Simulation summary

Crystal	Space group	Case	Theory	Result	lab value
Pb3GeO8	R-3	same cell size and shape as Sn3GeO8	HSE06	calculated band gap 1.36 eV	-
Sc2HfP2	Immm	-	PBEsol	density of states within about 0.2 eV of the Fermi level 0.593 states/eV per atom; shear modulus (Hill average) 42.85 GPa; Young's modulus (Hill average) 110.5 GPa; Poisson's ratio (Hill average) 0.290; longitudinal speed of sound in a polycrystal 5.128 km/s; transverse speed of sound in a polycrystal 2.790 km/s	-
SrZn2GaGe	I4mm	-	LAK	calculated band gap 0.00 eV	-
CdMg5Te2SSe3	Pmm2	-	PET-OMat-S (machine-learned potential)	volume 22.8 Å³ per atom	-
CdBe3Se2Te2	Fmm2	-	SG4	hole mass (harmonic mean over directions) 0.272 m_e; shear modulus (Hill average) 31.97 GPa; Young's modulus (Hill average) 81.87 GPa; highest zone-centre vibration of the computed cell 523.9 cm⁻¹; energy of mixing from Be2SeTe and Cd2SeTe in the P-4m2 structure 39.96 meV/atom; Poisson's ratio (Hill average) 0.280	-
As2GeO5	Cmc21	-	r²SCAN	density 4.311 g/cm³; mean distance to the nearest neighbour 1.763 Å; lattice constant b 4.997 Å; lattice constant c 5.326 Å	-
In2Zn2CaBa	P-3m1	-	AM05	density of states within about 0.2 eV of the Fermi level 0.431 states/eV per atom	-
Pd2SrSiSb	I4mm	-	r²SCAN+SOC	formation energy -0.79 eV per atom	-
SnIrZrLi	F-43m	-	PET-MAD-S 1.6 (machine-learned potential)	lowest optical phonon at the zone centre (negative if imaginary) 135.4 cm⁻¹	-
NiSc2Mg2	Fmmm	-	MACE-MPA-0 (machine-learned potential)	highest zone-centre vibration of the computed cell 240.8 cm⁻¹	-
calcium wolframate	I41/amd	-	PBEsol	formation energy -2.65 eV per atom	CaWO4 (I41/a): formation enthalpy = -381.5 kcal/mol (298 K, hydrogen reduction equilibrium)
elemental phosphorus	R-3m	at a pressure of 2 GPa	PBEsol+D3(BJ)	volume 17.4 Å³ per atom	P (Cmce) at ambient pressure: volume = 19.03 Å³/atom (293 K, diffraction)